{"formula": "Ag2GeS3", "sg": "Cmc21", "xc": "a thermal average over PBEsol's bands (fitted to HSE06's, with spin-orbit coupling)", "electrons' conductivity mass on HSE06's bands [mₑ]": 0.220, "holes' conductivity mass on HSE06's bands [mₑ]": 1.175}
{"formula": "AlTi3N2", "sg": "P63/mmc", "xc": "DFT-r2SCAN", "mean linear thermal expansion at 300 K in the full quasi-harmonic approximation by r2SCAN [10⁻⁶/K]": 7.7, "share of the positive part of the expansion at 300 K that modes with a negative Grüneisen parameter cancel, by r2SCAN [%]": 0.00}
{"formula": "In2S3", "sg": "R-3c", "xc": "r2SCAN+rVV10", "formation energy [eV/atom]": -0.76, "experiment": "In2S3 (I41/amd): formation enthalpy -356 kJ/mol"}
{"formula": "CaVO2", "sg": "Fd-3m", "xc": "r2SCAN+U", "formation energy [eV/atom]": -2.71}
{"formula": "monoclinic BaAg2Sn2", "sg": "C2/m", "case": "NM calculation", "xc": "r2SCAN+rVV10", "volume [Å³/atom]": 26.5, "experiment": "BaAg2Sn2 (I4/mmm): volume 26.26 Å³/atom (diffraction)"}
{"formula": "rhombohedral Mg3In2S6", "sg": "R3", "case": "temperature: 300, mass of: In, mass: 69.7", "xc": "Boltzmann equation in PET-MAD, on a structure that the potential relaxed and DFT didn't, with In's mass set to 69.7", "mean lattice thermal conductivity at 300 K by the Boltzmann equation in a learned potential, with one element's mass changed [W/(m K)]": 5.99, "lattice thermal conductivity in its best direction at 300 K by the Boltzmann equation in a learned potential, with one element's mass changed [W/(m K)]": 6.66, "lattice thermal conductivity in its worst direction at 300 K by the Boltzmann equation in a learned potential, with one element's mass changed [W/(m K)]": 5.65, "ratio of the best direction's lattice thermal conductivity to the worst's at 300 K by the Boltzmann equation in a learned potential, with one element's mass changed": 1.18, "mean lattice thermal conductivity with one isotope of each element at 300 K by the Boltzmann equation in a learned potential, with one element's mass changed [W/(m K)]": 6.04, "mean width of the phonons, as a share of their frequency, at 300 K by the Boltzmann equation in a learned potential, with one element's mass changed [%]": 1.10}
{"formula": "trigonal SrBi2O6", "sg": "P-31m", "case": "(2-1-12)-oriented surface", "xc": "r2SCAN+rVV10", "surface energy [J/m2]": 0.98}
{"formula": "triclinic CuCo2(PO4)2", "sg": "P-1", "xc": "r2SCAN+U", "density [g/cm³]": 4.26, "energy above competing phases [meV/atom]": -11}